| Formula | Symmetry | Case | Functional | Result | lab value |
|---|---|---|---|---|---|
| FePt₃ intermetallic | Pmmm | - | DFT (PBE) | unit-cell parameter a 2.746 Å; unit cell dimension b 3.884 Å; unit cell dimension c 5.593 Å; crystallographic density Dx 17.84 g/cc; average nearest-neighbor distance 2.716 Å; mean interatomic distance between platinum and its 12 nearest neighbouring atoms 2.769 Å | FePt3 (isoferroplatinum, Pm-3m): density = 18.41 g/cm³ (calculated from X-ray cell) |
| SrCeO₃ (strontium cerium oxide) | P3m1 | at a (0001) biaxial strain of -1.5%, indices referred to the ordered structure's axes | DFT (PBE) | unit-cell parameter a 3.804 Å; unit cell dimension c 6.167 Å | - |
| ZrTi₃Si₈ (zirconium titanium silicide) | Amm2 | Ge_Si center (next to 2 Si, 4 Ti and 2 Zr), substituted fraction x = 1/24 | r2SCAN meta-GGA | unit-cell parameter a 7.179 Å; unit cell dimension b 3.576 Å; unit cell dimension c 13.96 Å; mean dopant–neighbour distance over the 8 closest atoms 2.653 Å; relative variation of the volume per atom 0.501 % | - |
| TiGeO₄ | Cmmm | - | r2SCAN meta-GGA | unit-cell parameter a 6.389 Å; unit cell dimension b 6.426 Å; unit cell dimension c 2.902 Å | - |
| wurtzite InAs | - | - | DFT-LDA | unit-cell parameter a 4.242 Å; unit cell dimension c 6.977 Å; crystallographic density Dx 5.794 g/cc; average nearest-neighbor distance 2.602 Å; shortest interatomic distance 2.602 Å | a = 4.274 Å (wurtzite); InAs (zincblende, F-43m): density = 5.667 g/cm³ |
| Mg₂CdZnO₄ (magnesium cadmium zinc oxide) | Pm | Cu_Zn center, substituted fraction x = 1/4 | DFT (PBE) | unit-cell parameter a 5.407 Å; unit cell dimension b 3.379 Å; unit cell dimension c 5.836 Å; mean dopant–neighbour distance over the 4 closest atoms 2.006 Å; relative variation of the volume per atom -0.264 % | - |
| rutile GeO₂ | P4₂/mnm | P_O center, -2% (001) epitaxial strain, dopant fraction 1/16 | DFT (PBEsol) | unit-cell parameter a 4.342 Å; unit cell dimension c 3.062 Å; mean dopant–neighbour distance over the 3 closest atoms 2.190 Å; relative variation of the volume per atom 4.729 % | - |
| Ga₃InAs₃P | Amm2 | - | DFT (PBEsol) | unit-cell parameter a 4.036 Å; unit cell dimension b 8.084 Å; unit cell dimension c 11.45 Å; crystallographic density Dx 5.153 g/cc; average nearest-neighbor distance 2.453 Å; mean interatomic distance between phosphorus and its 4 nearest neighbouring atoms 2.435 Å | - |
| BiSnSbTe₄ | R3m | - | rev-vdW-DF2 | unit-cell parameter a 4.402 Å; unit cell dimension c 41.86 Å; crystallographic density Dx 6.806 g/cc; average nearest-neighbor distance 3.073 Å; average interlayer spacing 13.95 Å | - |
| BaPbSn2O6 | Amm2 | - | r2SCAN meta-GGA | unit-cell parameter a 8.213 Å; unit cell dimension b 5.806 Å; unit cell dimension c 5.839 Å | - |
| ZnSrNF | P4/nmm | - | DFT (PBEsol) | unit-cell parameter a 3.654 Å; unit cell dimension c 8.345 Å; crystallographic density Dx 5.546 g/cc; average nearest-neighbor distance 2.268 Å; shortest interatomic distance 2.145 Å | - |
| ε-InAu₃ | - | - | DFT-LDA | unit-cell parameter a 4.678 Å; unit cell dimension b 5.871 Å; unit cell dimension c 5.114 Å; crystallographic density Dx 16.69 g/cc; average nearest-neighbor distance 2.884 Å; shortest interatomic distance 2.881 Å | a = 4.746, b = 5.864, c = 5.168 Å (diffraction, on the paper's own axes) |